{"compound": "Sn4S7Te", "space_group": "R3m", "method": "DFT (LDA)", "mean atomic volume [A^3/atom]": 23.7}
{"compound": "Mn2FeTe3", "space_group": "R-3c", "system": "under 8 GPa pressure", "method": "CHGNet 0.3.0 (machine-learned potential)", "mean atomic volume [A^3/atom]": 16.6}
{"compound": "RuCu3", "space_group": "P-6m2", "method": "MACE-MPA-0 (machine-learned potential)", "mean atomic volume [A^3/atom]": 12.6}
{"compound": "ZrHf3Si2Ge2", "space_group": "Pm", "method": "DFT-r2SCAN", "mean atomic volume [A^3/atom]": 17.6}
{"compound": "Pb3ZrTi2O9", "space_group": "Pmm2", "system": "+0.75% uniaxial strain along [100]", "method": "DFT-PBEsol", "mean atomic volume [A^3/atom]": 13.3}
{"compound": "Ti4CN3", "space_group": "Cmmm", "system": "(001) in-plane biaxial strain of -2%", "method": "DFT-PBEsol", "mean atomic volume [A^3/atom]": 9.2}
{"compound": "ZnO", "space_group": "F-43m", "system": "+1.5% biaxial strain in the (111) plane", "observed": "unstrained ZnO (P63mc): volume 11.80 Å³/atom (diffraction)", "method": "DFT-PBEsol", "mean atomic volume [A^3/atom]": 12.0}
{"compound": "face-centered cubic Co", "system": "(001) in-plane biaxial strain of +1.2%", "observed": "unstrained Co (Fm-3m): volume 11.13 Å³/atom (diffraction)", "method": "PET-OMat-S (machine-learned potential)", "mean atomic volume [A^3/atom]": 11.0}